Computed values

Calculations on wurtzite GaP (P63mc) with PBE+D3 (remark: doubtful: it includes the strain energy of another functional's geometry) yield a formation energy from the elements of -0.46 eV/atom. Experiment gives GaP (F-43m) a formation enthalpy of -103.8 kJ/mol (from red phosphorus).
With PBEsol, we obtain for Se substituting for As in pyrite-type SiAs2 (Pa-3) (1 in 16) an average DOS within approximately ±0.4 eV of the Fermi level of 0.214 states/eV per atom.
With PBE, we obtain for ordered Sc0.5In0.5N (R-3m, no. 166) a cell parameter a of 3.286 Å and a unit cell dimension c of 15.77 Å.
With r2SCAN, we obtain for NaLi3PbO4 (P-1, no. 2) an ω_max(Γ) of the simulation cell of 622.7 cm-1.
With LDA+SOC, we obtain for a (100) slab of Te2Se (C2, no. 5) (14.4 Å film) a calculated VBM–CBM gap of 0.36 eV.
Calculations on a (100) slab of MnP-type nickel monosilicide (10.4 Å film) with r2SCAN yield an average DOS within approximately ±0.2 eV of the Fermi level of 0.348 states/eV per atom.
Calculations on the neutral V_I defect in Y2GeI2 (R-3m, no. 166) (35-atom cell) with PBE+D3(BJ) yield an average outward breathing displacement of the defect's nearest neighbours of 0.138 Å and a maximum host-atom displacement Δr_max of 0.139 Å.
With HSE06, we obtain for the neutral V_Si defect (4-fold site) in ordered Sn0.25Si0.75O2 (Immm, no. 71) (36-atom cell) (remark: doubtful) a calculated largest E_g near the Fermi energy of 2.096 eV and a total spin magnetic moment of the cell of 4 μB.
Calculations on Y4CaCdSe8 (F-43m) with r2SCAN (remark: doubtful: it includes the strain energy of another functional's geometry) yield an enthalpy of mixing ΔH_mix from the Fd-3m end members Y2CaSe4 and Y2CdSe4 of 2.461 meV/atom.
With HSE06@PBE, we obtain for a (111) slab of lithium oxide (Fm-3m, no. 225) (10.6 Å film) a calculated E_g^dir of 4.323 eV.
Calculations on InAlZnO4 (R3m, no. 160) with PBEsol yield a V/N of 11.2 Å³ per atom.
With r2SCAN, we obtain for titanium dioxide (P6_422, no. 181) a cell parameter a of 5.710 Å and a unit cell dimension c of 6.274 Å.
With revTPSS, we obtain for the neutral Li_i defect in magnesium oxide (54-atom cell, O-rich) (remark: doubtful: it includes the strain energy of another functional's geometry) a defect formation energy of 5.99 eV.
Calculations on In2TeP (R-3m, no. 166) with r2SCAN yield an average DOS within approximately ±0.4 eV of the Fermi level of 0.214 states/eV per atom.
With PBEsol, we obtain for the neutral O_i defect in HfZr2S6 (P-3m1, no. 164) (36-atom cell, from the pure elements) (remark: doubtful: it includes the strain energy of another functional's geometry) a defect formation energy of -1.24 eV.
With PBE0, we obtain for the I_Se defect (site 1 of 4) in ordered W0.75Mo0.25Se2 (P-6m2, no. 187) (1 in 24) (remark: doubtful) a total spin magnetic moment of the cell of 0.500 μB and a largest on-site spin moment of 0.107 μB.
Calculations on the (110) surface of Sc3Ga2N5 (I4/mmm) (8.8 Å film) with LDA yield an E_vac − E_VBM of 4.29 eV.
With PBE0, we obtain for ordered Ge0.5Si0.5O2 (I4_1md, no. 109) a calculated VBM–CBM gap of 5.83 eV.
With PBE, we obtain for LiYNCl (R3m) a cell parameter a of 3.555 Å and a unit cell dimension c of 18.30 Å.
With PBEsol, we obtain for an atomically thin sheet of Mo3Te2Se4 a nearest-neighbor distance averaged over all atoms of 2.558 Å, a vertical distance between the top and bottom atoms of 3.752 Å, a cell parameter a of 5.772 Å, a mean bond length at the Te site for 3-fold coordination of 2.697 Å and a mean bond length at the Se site for 3-fold coordination of 2.519 Å.
With r2SCAN+rVV10, we obtain for the neutral V_O defect (site 2 of 2) in ZnFe2HfO6 (R3, no. 146) (40-atom cell) a calculated largest E_g near the Fermi energy of 0.930 eV and a calculated HOMO-LUMO gap of 0.075 eV.
With HSE06@PBE, we obtain for a (110) slab of gallium arsenide (16.3 Å film) an electron affinity of 4.00 eV. In experiments on it, the electron affinity is 4.07 eV (single crystal, (110) face, photoelectric threshold minus gap).
With PBEsol, we obtain for a neutral Co-on-Si antisite in CoSi2 (R-3m) (under -2.25% of biaxial strain in the (111) plane, 24-atom cell, Si-rich) a defect formation energy of 2.81 eV.
Calculations on the neutral V_N defect (next to 1 Ge and 3 Mg) in magnesium germanium nitride (P3m1, no. 156) (36-atom cell, from the pure elements) with PET-OMat-S+D3(BJ) (machine-learned potential) yield a defect formation energy of 1.33 eV.
With PBE+D3, we obtain for the Bi_Si defect (site 2 of 5) in ordered Si2.5Ge0.5C2 (Cm, no. 8) (1 in 15) an average DOS within approximately ±0.4 eV of the Fermi level of 0.150 states/eV per atom.
With PBE, we obtain for a (110) slab of alpha-iron (12.0 Å film) a work function Φ of 4.75 eV. Experiment gives the (110) surface of Fe (Im-3m) a work function of 5.05 eV (bcc, single crystal, (110) face).
With r2SCAN, we obtain for Ga substituting for Sn (site 2 of 4) in Sn5GeSi10 (P2) (1 in 10) a cell parameter a of 5.736 Å, a cell length b of 11.62 Å, a unit cell dimension c of 5.776 Å, a ⟨d⟩ from the doped site to its 4 NNs of 2.440 Å and a ΔV_atom/V_atom of -1.407 %.
With HSE06@PBE, we obtain for zinc oxide a calculated VBM–CBM gap of 2.58 eV. Experiment gives it a band gap of 3.37 eV (powder, 10 K, photoluminescence).
With PBEsol, we obtain for the Sc_Zr defect (next to 6 Ge and 4 Si) in ZrTiSi2Ge2 (P2, no. 3) (1 in 4) an average DOS within approximately ±0.4 eV of the Fermi level of 0.388 states/eV per atom.
Calculations on the (001) surface of Cr (Im-3m) (7.0 Å film) with r2SCAN (remark: doubtful: it includes the strain energy of another functional's geometry) yield a γ_surf of 1.87 J m-2. Experimentally, Cr (bcc, Im-3m) has a mean surface energy of 2.2 J/m².
With EAM (force field), we obtain for Co2AlPb2 (P-3m1, no. 164) a polycrystalline shear modulus in the Voigt-Reuss-Hill approximation of 9.42 GPa, a VRH Young's modulus of 26.50 GPa, an elastic stiffness coefficient c11 of 78.30 GPa, an elastic stiffness coefficient c12 of 68.50 GPa, an elastic stiffness coefficient c13 of 39.15 GPa and an elastic stiffness coefficient c33 of 40.58 GPa.
With PBEsol, we obtain for the Al_Si defect (site 1 of 4) in ordered Zr0.25Ti0.75Si (Pm, no. 6) (6.25% Al) a cell parameter a of 5.073 Å, a cell length b of 3.668 Å, a unit cell dimension c of 6.609 Å, a ⟨d⟩ from the doped site to its 9 NNs of 2.643 Å and a ΔV_atom/V_atom of 0.790 %.